Calculated properties

Within LDA+SOC, TiPtSi (titanium platinum silicide) (space group F4̄3m) (at 12 GPa) is found to have a calculated band gap of 0.63 eV. Within HSE06, ordered ZnS₀.₅Se₀.₅ (space group P4̄m2) (at 1.5 GPa) is found to have a calculated band gap of 2.77 eV. AgAsNa₂O₄ (space group I4̄) was studied in HSE06, where its calculated band gap equals 2.72 eV. Within PBEsol+DMFT, Ru2AlSi (space group Fm-3m) is found to have a calculated band gap of 0.00 eV. ordered Al₀.₂₅In₀.₂₅Ga₀.₅As₀.₇₅Sb₀.₂₅ (space group Amm2) (+1.5% biaxial strain in the (001) plane) was studied in r2SCAN+SOC, where its calculated band gap equals 0.00 eV. Within r2SCAN, Nb2MoRu4Rh (space group P4/mmm) is found to have a calculated band gap of 0.00 eV. AsCl₄FFr₂O (space group I4mm) (-1.6% uniaxial strain along [001]) was studied in HSE06, where its calculated band gap equals 3.56 eV. Within r2SCAN, NaPbH (space group P21/m) is found to have a calculated band gap of 0.00 eV. In experiments on BaS2 (C2/c), the band gap is 2.72 eV (nanostructure, diffuse reflectance). Within HSE06, BaS₂ (barium sulfide) (space group I4/mcm) is found to have a calculated band gap of 2.33 eV. Sc₂AlN₃ (scandium aluminum nitride) (space group I4/mmm) (at 4.5 GPa) was studied in HSE06, where its calculated band gap equals 1.27 eV. Within r2SCAN+SOC, In₄LiI₅ (indium lithium iodide) (space group R3̄m) is found to have a calculated band gap of 1.16 eV. As measured, Al0.25In0.75P (alloy, P63mc) has a band gap of 2.05 eV (nanostructure, 300 K, cathodoluminescence). Within PBE0, ordered Al₀.₂₅In₀.₇₅P (space group P4̄3m) (-2% uniaxial strain along [111]) is found to have a calculated band gap of 2.66 eV. Al₂Cs₂P₂S (space group C2/m) (+1% biaxial strain in the (001) plane) was studied in HSE12s+SOC, where its calculated band gap equals 2.57 eV. ordered Cd₀.₄Hg₀.₆Te (space group R3m) (-3% biaxial strain in the (0001) plane, other dimensions held) was studied in HSE06, where its calculated band gap equals 0.53 eV. Within r2SCAN, chalcopyrite CuBSe2 (space group I-42d) (+1.5% biaxial strain in the (001) plane) is found to have a calculated band gap of 1.61 eV. KSe₈ (potassium selenide) (space group I4/mmm) was studied in HISS, where its calculated band gap equals 0.00 eV. Hg₂Mg₄SeTe₅ (space group P3m1) was studied in HSE06, where its calculated band gap equals 0.70 eV. Cd₂MgSTe₂ (space group Cm) was studied in HSE06, where its calculated band gap equals 1.88 eV. Within HSE06, Ti₂CuB₂ (titanium copper boride) (space group P4/mbm) is found to have a calculated band gap of 0.00 eV. Experiment gives unstrained BN (phase not stated) a band gap of 6.4 eV (300 K, indirect). Within B3LYP, w-BN (space group P63mc) (+2.4% uniaxial strain along [1-100], other dimensions held) is found to have a calculated band gap of 7.35 eV. Within HSE06, Al₂BGaP₄ (space group Pmm2) is found to have a calculated band gap of 1.69 eV. Experimentally, unstrained CuBiW2O8 (P1) has a band gap of 1.8 eV (powder, UV-visible absorption). Within DD-r2SCANH, CuBiW₂O₈ (copper bismuth tungsten oxide) (space group P1) (-0.5% biaxial strain in the (001) plane) is found to have a calculated band gap of 2.47 eV. KLaHgBr₆ (potassium lanthanum mercury bromide) (space group P312) (at 1 GPa) was studied in HSEsol, where its calculated band gap equals 3.28 eV. Within HSE06+D3(BJ), ordered Ge₀.₅Sn₀.₅SSe (space group Cm) is found to have a calculated band gap of 1.12 eV.